r2SCAN+rVV10 run on orthorhombic Ba4P2O (space group Cmce) finished: volume = 31.4 Å³ per atom
r2SCAN run on orthorhombic Sr3Nb2O7 (space group Cmcm) finished: volume = 14.0 Å³ per atom
r2SCAN run on cubic LiRh4Al3 (space group Im-3m) finished: volume = 12.9 Å³ per atom
r2SCAN+rVV10 run on trigonal LiScSeS (space group P3m1) finished: volume = 20.8 Å³ per atom
r2SCAN run on tetragonal Fe5Al3B2 (space group P4/mbm) finished: volume = 10.7 Å³ per atom
HSE06 run on rhombohedral Y3ScO6 (space group R-3) finished: volume = 14.0 Å³ per atom
r2SCAN+rVV10 run on tetragonal HfBi (space group P4/nmm) finished: volume = 26.1 Å³ per atom
r2SCAN+rVV10 run on orthorhombic perovskite strontium metaplumbate finished: volume = 14.6 Å³ per atom; vs experimental value: volume = 14.54 Å³/atom (diffraction)
r2SCAN+U+rVV10 run on monoclinic V2O2(OH)3 (space group Cm) finished: volume = 8.5 Å³ per atom
r2SCAN+rVV10 run on cubic La3SiBr3 (space group Pm-3m) finished: volume = 32.2 Å³ per atom; vs experimental value: La3SiBr3 (I4132): volume = 32.08 Å³/atom (diffraction)
r2SCAN run on tetragonal SrPd4Si4 (space group I4/m) finished: volume = 17.8 Å³ per atom
r2SCAN+rVV10 run on Na2HfS3 (space group C2/m) finished: volume = 20.3 Å³ per atom
r2SCAN+rVV10 run on PmBr3 (space group P63/mmc) finished: volume = 38.7 Å³ per atom
r2SCAN run on tetragonal Ni6InAs (space group P4/mmm) finished: volume = 11.8 Å³ per atom
r2SCAN run on NiAuIn2 (space group P-3m1) finished: volume = 19.7 Å³ per atom
r2SCAN run on triclinic K2MgWO2(PO4)2 (space group P1) finished: volume = 14.1 Å³ per atom; vs experimental value: volume = 14.05 Å³/atom (293 K, diffraction)